First-principles data

1. Cs2PbF6 [Fm-3m], 1 GPa: PET-OMAD-S (machine-learned potential) average volume per atom 20.5 Å^3/atom
2. ordered Sn0.5Ge0.25Si0.25O2 [Pmmm]: DFT-LDA conduction-band effective mass 0.19 mₑ
3. Ca3SbVO7 [I4mm]: GGA-PBE a 3.931 angstrom, c-axis lattice parameter 20.29 angstrom, mass density 4.289 g/cm3, mean distance to the closest neighbouring atom 2.064 angstrom
4. VZrTiN3 [P3m1], applied [11-20]–[0001] shear of +4.5%: GGA-PBEsol mean distance to the closest neighbouring atom 2.079 angstrom, minimum distance from V to its nearest neighbors 2.038 angstrom, maximum first-shell V–neighbour separation r_max 2.137 angstrom
5. EuGeN2 [P3m1], uniaxially strained by -1.2% along [1-100]: GGA-PBEsol magnetic moment 1.68 μB/atom
6. InSbPAs [Pmm2]: GGA-PBEsol (remark: doubtful: it relaxed to a cell whose proportions differ from the given one's by over 8%) E_form -0.01 eV/atom
7. ordered Si0.5Ge2.5N4 [I-4]: r²SCAN (remark: doubtful) hole effective mass m_h* harmonically averaged over directions 1.480 mₑ
8. Zn2Sn3O8 [C2/m]: GGA-PBEsol (remark: doubtful) hole effective mass m_h* harmonically averaged over directions 2.442 mₑ
9. NiPd [P-3m1]: EAM (force field) average volume per atom 13.2 Å^3/atom
10. B1 ZnO, under biaxial strain of -3% in the (110) plane: rigid-ion Morse (force field) average volume per atom 8.7 Å^3/atom [observed: unstrained ZnO (P63mc): volume 11.80 Å³/atom (diffraction)]
11. YNbO4 [P-4m2]: rSCAN calculated band gap 2.10 eV [observed: YNbO4 (C2/c): band gap 4.1 eV]
12. Ni5Mg4Ga [P4/m]: GGA-PBEsol (remark: doubtful: it includes the strain energy of another functional's geometry) E_form -0.19 eV/atom